First-principles data

At the GGA-PBEsol level, TiCoPtAl (F-43m, no. 216) (+2.4% uniaxial strain parallel to [001]) shows a density of 10.07 g/cm³, a mean distance to the nearest neighbour of 2.602 Å, a shortest distance from Ti to its first shell of neighbours of 2.602 Å, a longest distance from Ti to its first shell of neighbours of 2.602 Å and a mean transverse strain of -1.401 %. According to GGA-PBEsol, NaCa2Ga4 (Immm, no. 71) ((100)-plane biaxial strain: -2.25%) has a density of states within about 0.2 eV of the Fermi level of 0.463 states/eV per atom and a mean in-plane stress, positive in tension of -1.895 GPa. At the GGA-PBEsol level, Al6N5P (R3) shows a calculated smallest direct gap of 2.529 eV. According to HSE06 hybrid DFT, RuAu3Al4 (P4/mmm, no. 123) has a lowest optical phonon at the zone centre (negative if imaginary) of -40.72 cm⁻¹. At the OFR2 level, A15 Ti3Ir (Pm-3n, no. 223) (+2% uniaxial strain parallel to [001]) shows a calculated band gap of 0.00 eV. In the lab, unstrained Ti3Ir (A15, Pm-3n) shows a band gap of 0 eV (a metal, no gap). At the rev-vdW-DF2 level, CuC2N3 (Cmcm) (+1.2% shear strain between [001] and [100]) shows a mean electron effective mass of 0.38 electron masses. According to GGA-PBEsol, RbRuF6 (R-3m, no. 166) has a net magnetic moment of 0.38 μB per atom. According to PET-OMat-S (machine-learned potential), In5Ga2NSb6 (R3m) (remark: without LO-TO splitting) has a highest zone-center phonon frequency of 539 cm⁻¹. At the GGA-PBEsol level, a sheet of TiSSe (+4% uniaxial strain in its plane, at right angles to a shortest lattice vector, other dimensions held) shows a lowest optical phonon at the zone centre (negative if imaginary) of 135.8 cm⁻¹. According to r2SCAN meta-GGA, NbAuAl (P6_3/mmc, no. 194) has a density of states within about 0.2 eV of the Fermi level of 0.600 states/eV per atom, a shear modulus (Hill average) of 74.24 GPa, a Young's modulus (Hill average) of 194.5 GPa, an elastic constant C11 of 282.3 GPa, an elastic constant C12 of 146.5 GPa and an elastic constant C13 of 110.6 GPa. According to rVV10, MnPd (P4/mmm) (at 12 GPa) (remark: not the ground state) has a volume of 14.2 Å³ per atom. In the lab, MnPd (P4/mmm) at ambient pressure shows a volume of 14.84 Å³/atom (diffraction). At the r2SCAN+D3(BJ) level, C13H10N4S5 (C2, no. 5) (under 1 GPa pressure) shows a lattice constant a of 20.05 Å, a lattice constant b of 5.553 Å, a lattice constant c of 6.627 Å, a density of 1.740 g/cm³, a mean distance to the nearest neighbour of 1.233 Å and a shortest distance from N to its first shell of neighbours of 1.019 Å. According to PET-MAD-S 1.6 (machine-learned potential), spinel ZnTi2O4 ((111)-plane biaxial strain: -2%) has a volume of 10.6 Å³ per atom. According to HSE06 hybrid DFT, Ge3S2Te4 (P3m1, no. 156) (under 1 GPa pressure) has a density of states within about 0.2 eV of the Fermi level of 0.476 states/eV per atom. At the r2SCAN meta-GGA level, AgC5N6H3 (P2_1/c, no. 14) shows a volume of 10.8 Å³ per atom. As measured, it has a volume of 10.72 Å³/atom (273 K, diffraction). According to r2SCAN meta-GGA, Hf2Nb2WC5 (R3m, no. 160) has a formation energy of -0.72 eV per atom. At the GGA-PBEsol level, TiNb11 (Cmmm, no. 65) (-1% uniaxial strain parallel to [100]) shows a volume of 17.4 Å³ per atom. According to LAK, PtSiGe (P4/nmm, no. 129) has a density of states within about 0.4 eV of the Fermi level of 0.273 states/eV per atom. According to GFN1-xTB (tight binding), Pb6SSe4Te (P3m1, no. 156) has a volume of 26.4 Å³ per atom. According to GGA-PBEsol, KScSSe (R3m) has a volume of 23.8 Å³ per atom. According to GGA-PBEsol, Sr2Fe2BiSbN (Cm, no. 8) has a density of states within about 0.2 eV of the Fermi level of 0.652 states/eV per atom and a largest spin moment on one atom of 1.662 μB. According to r2SCAN meta-GGA, Cr3Sn (Pm-3n, no. 223) has a volume of 13.4 Å³ per atom. According to PET-MAD-S 1.6 (machine-learned potential), Pd7Au (Fm-3m, no. 225) has a bulk modulus of 161 GPa. According to vdW-DF-C09, CdZn2HgSe3Te (Cm, no. 8) (Cm configuration, 50% heteroatomic pairs) (remark: doubtful: it includes the strain energy of another functional's geometry) has a formation energy of -0.40 eV per atom.